We ran revTPSS on the nickel aluminum silicide Ni₇Al₂Si₂ (#187) and found that its calculated electronic band gap is 0.00 eV.
We ran DFT-r2SCAN on the titanium vanadium oxide TiV₃O₈ (#65) and found that its calculated electronic band gap is 0.00 eV.
We ran HSE06@PBE on the lead strontium fluoride PbSrF₄ (#166) (lattice fixed to that of BaSrF₄) and found that its calculated electronic band gap is 5.96 eV.
We ran DFT (LDA) on Ga2PCl (P3m1) and found that its calculated electronic band gap is 0.00 eV.
When the tungsten palladium silicide WPdSi (#8) is calculated with DFT (LDA), the calculated electronic band gap is 0.00 eV.
We ran DFT-HSE06 on the cadmium manganese sulfide CdMnS₂ (#8) and found that its calculated electronic band gap is 2.89 eV. As measured, Mn0.5Cd0.5S (alloy) has an optical gap of 2.24 eV (powder, direct-gap plot, (αhν)^2, diffuse reflectance Tauc plot).
When the lithium magnesium aluminum fluoride LiMgAlF₆ (#149) is calculated with GW (G0W0@PBEsol), the calculated electronic band gap is 12.25 eV.
We ran mBJ on Sr2ZrTiO6 (Fm-3m) (-3% uniaxial strain along [001]) and found that its calculated electronic band gap is 3.46 eV.
When TaMoCSn (#25) (lattice fixed to that of GeMoCSn) is calculated with DFT-PBEsol, the calculated electronic band gap is 0.00 eV.
We ran DFT-PBE on TiTaSiGe (Pmmn) (+2.4% biaxial strain in the (100) plane, other dimensions held) and found that its calculated electronic band gap is 0.00 eV.
When the indium fluoride InF₃ (#221) (-1.2% isotropic strain within the (001) plane) is calculated with GW (G0W0@PBE), the calculated electronic band gap is 7.76 eV. Measurements on unstrained InF3 (R-3c) find a band gap of 8.2 eV.
When ordered Ga₀.₈Al₀.₂As (#119) (lattice fixed to that of Ga₄AlP₅) is calculated with HSEsol, the calculated electronic band gap is 1.81 eV. As measured, Ga0.8Al0.2As (alloy, F-43m) has a band gap of 1.76 eV (film, low temperature, -400 mV bias, photocurrent onset).
When the zirconium tin sulfide ZrSnS₄ (#164) is calculated with PBE+D3(BJ), the calculated electronic band gap is 0.76 eV.
When the gallium aluminum nitride Ga₅AlN₆ (#8) (5 GPa) is calculated with HSE06@PBE, the calculated electronic band gap is 3.52 eV.
We ran DFT-HSE06 on the indium copper oxide In₃Cu₅O₄ (#6) (remark: doubtful: the step to a band edge, which was taken from another method's bands, may not hold here) and found that its calculated electronic band gap is 0.51 eV.
When CaSrF₂I₂ (#166) is calculated with DFT-PBEsol, the calculated electronic band gap is 2.89 eV.
When vacancy-ordered double perovskite Rb₂SnCl₆ (#225) is calculated with GW (G0W0@PBE), the calculated electronic band gap is 5.08 eV. When it is measured, the optical gap is 4.42 eV (powder, diffuse reflectance).
When ordered Ge₀.₂₅Si₀.₇₅O₂ (#10) ([100] axis strained uniaxially by -2.4%) is calculated with PBE0, the calculated electronic band gap is 6.31 eV.
We ran GW (G0W0@PBEsol) on ordered Hf₀.₂₅Ti₀.₇₅O₂ (#121) and found that its calculated electronic band gap is 4.13 eV.
We ran HSE06@PBE on HBr phase III and found that its calculated electronic band gap is 5.87 eV.
We ran PBE0 on CsBa₂PCl₂ (#187) and found that its calculated electronic band gap is 2.57 eV.
We ran AM05 on TiVCN (#123) (lattice fixed to that of TiNbCN) and found that its calculated electronic band gap is 0.00 eV.
When a nanosheet of bismuth indium telluride BiInTe₃ is calculated with RPBE+D3, the calculated electronic band gap is 0.60 eV.
When CrGaS2Br2 (Pmm2) is calculated with rev-vdW-DF2, the calculated electronic band gap is 0.38 eV.
When the calcium fluoride CaF₂ (#225) (shear strain of +4.5% between the [001] and [110] directions) is calculated with DFT-r2SCAN, the calculated electronic band gap is 8.04 eV. In experiments on unstrained CaF2 (fluorite, Fm-3m), the band gap is 12.0 eV.
When the tantalum niobium vanadium oxide Ta₂NbVO₁₀ (#6) (-2.4% isotropic strain within the (001) plane) is calculated with TPSS, the calculated electronic band gap is 1.55 eV.
When the magnesium zinc selenide MgZn₂Se₃ (#44) (uniaxial strain ∥ [001]: +4.5%, transverse dimensions constant) is calculated with HSE06@PBE, the calculated electronic band gap is 2.41 eV.
When ZrGe2O6 (C222) (on the lattice of TiGe2O6) is calculated with DFT-PBE, the calculated electronic band gap is 4.17 eV.
We ran GW (G0W0@PBE) on cubic SrTiO₃ (4 GPa) and found that its calculated electronic band gap is 3.37 eV. When SrTiO3 (Pm-3m) at ambient pressure is measured, the band gap is 3.2 eV (bulk).
We ran DFT-PBE on the Ag-Cu-Al compound AgCuAl (#44) ([001] axis strained uniaxially by +2%) and found that its calculated electronic band gap is 0.00 eV.
We ran DFT-r2SCAN on Si₂CGe (#156) (uniaxial strain ∥ [0001]: -2.25%, transverse dimensions constant) and found that its calculated electronic band gap is 0.00 eV.
We ran RPBE on the vanadium nitride VN (#194) (+1% biaxial (0001) strain at constant perpendicular cell length) and found that its calculated electronic band gap is 0.00 eV. As measured, unstrained VN (NaCl type, Fm-3m) has a band gap of 0 eV (a metal, no gap).